First-principles data

Compound, Symmetry, Case, Method, Remark, Result, measured
GeSi2O6, No. 21, [001] axis strained uniaxially by -0.8%, PBE, -, lattice constant a 5.182 Å; lattice constant b 9.140 Å; lattice constant c 5.653 Å; density 2.788 g/cm³; mean distance to the nearest neighbour 1.637 Å; shortest distance from O to its first shell of neighbours 1.620 Å, -
IrPt2, No. 71, -, WC, "doubtful: the average over energy may be far from the value at the Fermi level itself, and can even change the other way", density of states within about 0.2 eV of the Fermi level 1.731 states/eV per atom, -
V6BiSb, P-6m2, -, PBEsol, -, density of states within about 0.2 eV of the Fermi level 0.882 states/eV per atom, -
Hf3TiC4, Cmmm, -, r2SCAN, -, density of states within about 0.2 eV of the Fermi level 0.122 states/eV per atom, -
WMoS4, P-6m2, -2.4% uniaxial strain along [11-20], PBE0@PBE, -, calculated band gap 2.0 eV, "unstrained WMoS4 (alloy, P63/mmc): band gap 1.4 eV (photoluminescence at ambient conditions)"
zinc-blende SiGe, No. 216, -, LAK, -, energy of formation 0.0 eV/atom, -
TaTi3Se8, No. 164, (0001) plane strained biaxially by +3.6%, PBE+D3(BJ), -, calculated band gap 0.0 eV, -
Sc2AlN3, P-3m1, -1% uniaxial strain along [11-20], HSE06, -, calculated smallest direct gap 2.374 eV, -
TiNbO4, No. 119, -, HSE06, -, net moment 0.2 μB/atom, -
Sr3TiRuO7, I4mm, -4.5% biaxial strain in the (110) plane, PBEsol, -, strain normal to the (110) plane 3.670 %, -
Li4NiHg2Sn, No. 160, [0001] axis strained uniaxially by +0.8%, WC, -, density of states within about 0.2 eV of the Fermi level 0.341 states/eV per atom, -
In2AlAs3, P3m1, -, r2SCAN, -, volume 27 Å³/atom, -
copper cobalt tin sulfide (Cu2CoSnS4), No. 42, [001] axis strained uniaxially by +3%, PBEsol0, -, net moment 0.0 μB/atom, -
SnSiO4, P-6m2, -, HSE06@PBE, -, calculated smallest direct gap 4.771 eV, -
TmNiAs, No. 216, -, PET-OMat-S (machine-learned potential), -, bulk modulus 109 GPa, -
β-silicon nitride, No. 176, [0001] axis strained uniaxially by +2.25%, PET-OMAD-S+D3(BJ) (machine-learned potential), without LO-TO splitting, top optical phonon 1019 cm-1, unstrained Si3N4 (P63/m): highest zone-centre phonon 1047 cm⁻¹ (Raman)
ErS2, No. 129, -, LDA+U, "doubtful: the run may have ended in a false, metastable or unconverged electronic or spin state", density of states within about 0.2 eV of the Fermi level 0.696 states/eV per atom; spin polarisation near the Fermi level -80.87 %, -
BaAl4Si3, No. 123, -, SevenNet-l3i5 (machine-learned potential), -, volume 22 Å³/atom, -
SnCSi6, R3m, +0.5% biaxial strain in the (0001) plane, PBE, -, "density of states within about 0.2 eV of the Fermi level 0.086 states/eV per atom; energy relative to the unstrained cell 0.590 meV/atom; mean in-plane stress, positive in tension 1.030 GPa", -
4H-tin diselenide, -, -, LDA, doubtful: the gap is so narrow that the bands may be crossed or inverted, calculated smallest direct gap 0.379 eV, "SnSe2 (CdI2 type, P-3m1): smallest direct gap 1.97 eV (single crystal, 77 K, allowed direct transitions, optical absorption edge)"
TiSnS3Se, No. 156, -, PBE+D3(BJ), -, shear modulus (Hill average) 25.23 GPa; Young's modulus (Hill average) 62.19 GPa; elastic constant C11 129.5 GPa; elastic constant C12 30.74 GPa; elastic constant C13 13.66 GPa; elastic constant C33 38.13 GPa, -
BaAl2HfO6, No. 123, -, LAK, -, calculated smallest direct gap 3.123 eV, -
YAsSe2Te, -, 2D slab, PBEsol, -, mean distance to the nearest neighbour 2.774 Å; height between the outermost atoms 6.524 Å; lattice constant a 4.012 Å; mean distance from the Y site to its 6 nearest neighbours 2.847 Å, -
SnZnO2, No. 99, 4 GPa, HSE06@PBE, -, calculated smallest direct gap 1.985 eV, -
InScN2, No. 156, "P3m1 ordered phase, 12% dissimilar pairs", PBE, doubtful: it includes the strain energy of another functional's geometry, energy relative to the P3m1 order with 25% unlike pairs -12.94 meV/atom, -
VTaC2, No. 174, 20 GPa, PET-MAD-S 1.6 (machine-learned potential), doubtful: it relaxed to a cell whose proportions differ from the given one's by over 8%, volume 10 Å³/atom, -
Dy2Sm3Mn3C, No. 193, -, PBE, -, lattice constant a 8.741 Å; lattice constant c 6.435 Å, -
lanthanum oxyfluoride (LaOF), No. 216, -, PBEsol, doubtful: it includes the strain energy of another functional's geometry, energy relative to the R-3m structure 50.67 meV/atom, -
SnPbS2, P4mm, -, rev-vdW-DF2, -, density 6.364 g/cm³; mean distance to the nearest neighbour 2.778 Å; lattice constant a 5.002 Å; lattice constant c 4.068 Å; mean distance from the Pb site to its 4 nearest neighbours 2.858 Å, "SnPbS2 (teallite, Pnma): density 6.4 g/cm³"
germanium diselenide (GeSe2), -, "2D slab, lattice fixed to that of GeS2", PBE, -, electron affinity 3.9 eV, -
Mg3ZnS4, No. 12, (010) plane strained biaxially by +1.2%, HSE06@PBE, -, calculated band gap 2.6 eV, -
Co3Cu4Al, No. 156, -, PBEsol, -, volume 11 Å³/atom, -